PBEsol+D3(BJ) predicts that cubic calcium fluoride CaF2 (Fm-3m, cubic) (at a pressure of 2.5 GPa) has an average volume per atom of 13 Å^3/atom. As measured, CaF2 (Fm-3m) at ambient pressure has a volume of 13.59 Å³/atom (diffraction).
GGA-PBE gives purple plague (AuAl2) an average volume per atom of 19 Å^3/atom. In experiments on it, the volume is 18.00 Å³/atom (diffraction).
GGA-PBEsol gives BaPbZr2O6 (P4/mmm) an average volume per atom of 14 Å^3/atom.
GGA-PBE predicts that zinc-blende GaN (F-43m, cubic) has an average volume per atom of 12 Å^3/atom. Experiment gives GaN (P63mc) a volume of 11.52 Å³/atom (diffraction).
PET-MAD-S 1.6 (machine-learned potential) gives monoclinic zirconium titanium silicide ZrTiSi4 (C2/m, monoclinic) an average volume per atom of 15 Å^3/atom.
GGA-PBE predicts that AgCuBr2 (R3m) (+0.75% uniaxial strain along [0001]) has an average volume per atom of 27 Å^3/atom.
GGA-PBE gives tetragonal lithium manganese cobalt arsenide Li2MnCoAs2 (P-4m2, tetragonal) (remark: doubtful) an average volume per atom of 15 Å^3/atom.
GGA-PBE gives BaTiO2 (R3m) an average volume per atom of 18 Å^3/atom.
SevenNet-l3i5 (machine-learned potential) predicts that 1:2 ordered perovskite Ba3MgNb2O9 (uniaxially strained by -1.2% along [0001]) has an average volume per atom of 14 Å^3/atom. In the lab, unstrained Ba3MgNb2O9 (P-3m1) shows a volume of 13.64 Å³/atom (diffraction).
revPBE predicts that cubic strontium hafnium iron oxide Sr2HfFeO6 (Fm-3m, cubic) (magnetic ordering: ferromagnetic) has an average volume per atom of 13 Å^3/atom.
PET-OMat-S (machine-learned potential) gives monoclinic TiW3 intermetallic (C2/m, monoclinic) (uniaxially strained by -2% along [010]) an average volume per atom of 16 Å^3/atom.
rigid-ion Morse (force field) gives hexagonal lithium iron oxide LiFeO2 (P63mc, hexagonal) (remark: not the ground state) an average volume per atom of 9 Å^3/atom.
GGA-PBE predicts that L12 TaIr3 has an average volume per atom of 15 Å^3/atom. As measured, it has a volume of 14.70 Å³/atom (diffraction).
r²SCAN predicts that rhombohedral indium gallium zinc oxide InGaZnO4 (R3m, rhombohedral) has an average volume per atom of 12 Å^3/atom.
SevenNet-l3i5 (machine-learned potential) predicts that BaSr2MgGe2O8 (P-3m1) has an average volume per atom of 14 Å^3/atom.
PET-MAD-S 1.6 (machine-learned potential) predicts that dhcp Ag (initially P63/mmc) has an average volume per atom of 17 Å^3/atom. In the lab, Ag (P63/mmc) shows a volume of 18.04 Å³/atom (diffraction).
GGA-PBE predicts that orthorhombic Ta2Mo3Co3 intermetallic (Amm2, orthorhombic) has an average volume per atom of 15 Å^3/atom.
GFN1-xTB (tight binding) gives orthorhombic TiW6 intermetallic (Fmmm, orthorhombic) (biaxial ε∥ = +2.4%, (001) plane) an average volume per atom of 17 Å^3/atom.
PET-OMat-S (machine-learned potential) gives hexagonal tantalum tungsten nitride TaW2N3 (P-6m2, hexagonal) an average volume per atom of 11 Å^3/atom.
GGA-PBEsol predicts that monoclinic Ge2Bi2Te5 (Cm, monoclinic) (uniaxially strained by -1% along [010]) has an average volume per atom of 31 Å^3/atom.
SevenNet-l3i5 (machine-learned potential) predicts that cubic MgAgZnPb intermetallic (F-43m, cubic) has an average volume per atom of 22 Å^3/atom.
PET-OMat-S (machine-learned potential) predicts that hexagonal La2O2S (P-3m1, trigonal) (biaxial ε∥ = +2.4%, (11-20) plane) has an average volume per atom of 20 Å^3/atom. In experiments on unstrained La2O2S (P-3m1), the volume is 19.70 Å³/atom (diffraction).
r2SCAN+D3(BJ) predicts that ScCl (R-3m) has an average volume per atom of 23 Å^3/atom.
r2SCAN+D3(BJ)-ATM predicts that beta-Ti has an average volume per atom of 17 Å^3/atom. As measured, it has a volume of 17.68 Å³/atom (298 K, diffraction).